Within DFT-PBE, Cs1 F3 Pd1 (space group P63/mmc) is found to have a mean atomic volume of 21.0 A^3/atom. Within r2SCAN+U, K5 Mo11 O31 (space group P1) is found to have a mean atomic volume of 12.8 A^3/atom. H2 O2 Zn1 (space group P212121) was studied in DFT-PBE, where its mean atomic volume equals 10.8 A^3/atom. Measurements on H2 O2 Zn1 (P212121) find a volume of 10.65 Å³/atom (50 K, diffraction). Within DFT-r2SCAN, Ba1 Bi2 Sn1 (space group P4/mmm) is found to have a mean atomic volume of 33.2 A^3/atom. I (space group Immm) was studied in r2SCAN+D3, where its mean atomic volume equals 41.3 A^3/atom. Experiment gives I (Cmce) a volume of 41.15 Å³/atom (100 K, diffraction). Fe4 Ni1 O12 Ti3 (space group P1) was studied in r2SCAN+U, where its mean atomic volume equals 10.3 A^3/atom. Hf2 P5 Pa2 Th1 (space group P63/mmc) was studied in DFT-r2SCAN, where its mean atomic volume equals 21.1 A^3/atom. Within r2SCAN+U, Fe2 O7 Sb2 (space group Fd-3m) is found to have a mean atomic volume of 11.7 A^3/atom. Within DFT-PBE, Ca2 Fe1 H6 (space group Fm-3m) is found to have a mean atomic volume of 9.6 A^3/atom. Within DFT-PBE, K2 O3 Ti1 (space group Cmcm) is found to have a mean atomic volume of 16.4 A^3/atom. Within DFT-r2SCAN, I9 In2 Rb5 Tl2 (space group P-6m2) is found to have a mean atomic volume of 47.5 A^3/atom. H3 Y1 Yb1 (space group Fd-3m) was studied in DFT-r2SCAN, where its mean atomic volume equals 14.1 A^3/atom. Within r2SCAN+rVV10, Cu2S (space group Cmcm) is found to have a mean atomic volume of 15.8 A^3/atom. Experimentally, Cu2S (P43212) has a volume of 15.02 Å³/atom (diffraction). Br3 In2 K1 (space group Cmcm) was studied in r2SCAN+rVV10, where its mean atomic volume equals 32.7 A^3/atom. Cl6 Gd1 Na1 Rb2 (space group I4/m) was studied in r2SCAN+rVV10, where its mean atomic volume equals 29.2 A^3/atom. B1 Be2 Li1 O4 (space group Pc) was studied in DFT-PBE, where its mean atomic volume equals 7.2 A^3/atom.